formula & space group & system & functional & remark & result & lab value \\
\hline
Ni$_2$YP$_2$ & I4/mmm & (103) facet & RPBE & on (103), next to P and Y & RPBE activation energy for N$_2$ dissociation from the gas phase 2.78 eV; DFT-RPBE N$_2$ dissociation barrier relative to the adsorbed molecule 2.93 eV; RPBE transition-state energy for N$_2$ dissociation 2.78 eV & - \\
Cu5S4 & P-3m1 & - & r²SCAN+rVV10 & - & total magnetic moment per atom 0.00 μB per atom & - \\
ZnSiSb2 & I-42d & - & r2SCAN meta-GGA & - & ΔH$_f$ -0.03 eV/atom & - \\
ordered Sc$_{0.25}$Ga$_{0.75}$N & Cm & - & r2SCAN meta-GGA & - & ΔH$_f$ -0.88 eV/atom & - \\
CuZr$_2$Sb$_3$ & P2$_1$/m & - & r²SCAN+rVV10 & - & K$_0$ 92 GPa & - \\
LuYO$_4$ & Cm & - & DD-RSH-CAM with spin-orbit coupling & - & calculated E$_g$^dir − E$_g$ (DD-RSH-CAM) 0.17 eV & - \\
MgNiGeO4 & Imma & - & r²SCAN+U & - & rigidity modulus 100 GPa; E 256 GPa & - \\
La2PdGa7 & P4mm & - & r2SCAN meta-GGA & - & total magnetic moment per atom 0.00 μB per atom & - \\
SnGaV$_4$C$_2$ & Pmmn & - & r2SCAN meta-GGA & - & K$_0$ 179 GPa & - \\
CaSiTeO$_6$ & P312 & - & HSEsol & - & calculated E$_g$^dir 6.02 eV; D$_{calc}$ 4.66 g/cm^3; formation energy with respect to competing phases -13 meV atom⁻¹ & - \\
Be$_2$PN$_3$ & Cmc2$_1$ & face: (1 0 0), atoms: as cut & a search for surface states (r²SCAN) & - & calculated combined extension of occupied and unoccupied surface states into the gap 1.16 eV; calculated intrusion of filled surface bands into the bulk gap 0.14 eV; calculated band gap narrowing due to unoccupied surface states 1.02 eV & - \\
stannite CdCu$_2$GeTe$_4$ & - & neutral vacancy on the Ge sublattice & r²SCAN+rVV10 & - & vacancy-induced change in total magnetic moment 0.00 Bohr magnetons & - \\
Heusler MnCo$_2$Sb & - & - & r2SCAN meta-GGA & - & rigidity modulus 89 GPa; E 231 GPa & - \\
LaSe2 & P21/c & (100) surface & r²SCAN+rVV10 & - & surface energy per unit area 0.65 J/m^2 & - \\
ordered Sr$_{1.5}$Ca$_{0.5}$MnO$_4$ & P4mm & - & r2SCAN meta-GGA & - & calculated bandgap 1.23 eV & - \\
maslovite (PtBiTe) & - & (110) facet & r2SCAN meta-GGA & - & surface energy per unit area 0.59 J/m^2 & - \\
Ga$_2$CuAsSe$_2$ & I$\bar{4}$m2 & neutral vacancy on the Se sublattice & r2SCAN meta-GGA & - & vacancy-induced change in total magnetic moment 0.00 Bohr magnetons & - \\
Y$_2$SbS & Pnma & - & r2SCAN meta-GGA & - & average volume per atom 26.3 Å³/atom & - \\
InSc$_2$S & R$\bar{3}$m & - & r²SCAN+rVV10 & - & K$_0$ 84 GPa & - \\
PbBiO$_5$As & C2/m & - & r2SCAN meta-GGA & - & average volume per atom 15.1 Å³/atom & - \\
CoHfAs & Pnma & (210) facet, NM calculation & r2SCAN meta-GGA & - & work function Φ 4.14 eV & - \\
ZrTe3 & P21/m & - & r²SCAN+D4 & - & interlayer sliding barrier 1.80 meV/Å^2; interlayer sliding barrier (at the harder gap if there are two) 1.80 meV/Å^2 & - \\
ScIn2Se4 & R-3m & - & optB86b-vdW & - & D$_{calc}$ 5.08 g/cm^3; formation energy with respect to competing phases 95 meV atom⁻¹; density of states at the Fermi level 0.56 per eV per atom & - \\
HgCd2S3 & Cc & Li on Hg's site & the study of a defect in HSE06 (with r²SCAN+rVV10's lattice and size correction) & - & HSE06 donor ionization energy 1.19 eV; HSE06 defect acceptor level above the VBM 0.33 eV; HSE06 depth of the defect's deepest level from the nearer band edge 0.33 eV & - \\
Be$_{15}$TiSi$_{16}$As$_{32}$ & I$\bar{4}$ & - & r2SCAN meta-GGA & - & K$_0$ 82 GPa & - \\
CaGeO3 perovskite & Pnma & - & r2SCAN meta-GGA & - & D$_{calc}$ 5.15 g/cm^3; formation energy with respect to competing phases 65 meV atom⁻¹; cohesive energy per atom 5.37 eV/atom & density = 5.17 g/cm³ (perovskite) \\
InBi$_3$S$_6$ & R3m & - & rev-vdW-DF2 & - & D$_{calc}$ 6.15 g/cm^3; formation energy with respect to competing phases 27 meV atom⁻¹ & - \\
Ga$_3$ZnBa & I4mm & - & r2SCAN meta-GGA & - & total magnetic moment per atom 0.00 μB per atom & - \\
Al12Si & Im-3 & (321) surface & r2SCAN meta-GGA & - & surface energy per unit area 0.92 J/m^2 & - \\
Ga$_2$Fe$_5$Si & I4/mmm & - & r2SCAN meta-GGA & - & K$_0$ 155 GPa & - \\
ErSm$_3$O$_6$ & Ia$\bar{3}$ & - & r2SCAN meta-GGA & - & ΔH$_f$ -3.78 eV/atom & - \\
Mn$_5$O$_8$ & C2/m & - & HSE06 hybrid DFT & - & average volume per atom 10.4 Å³/atom & volume = 10.42 Å³/atom (diffraction) \\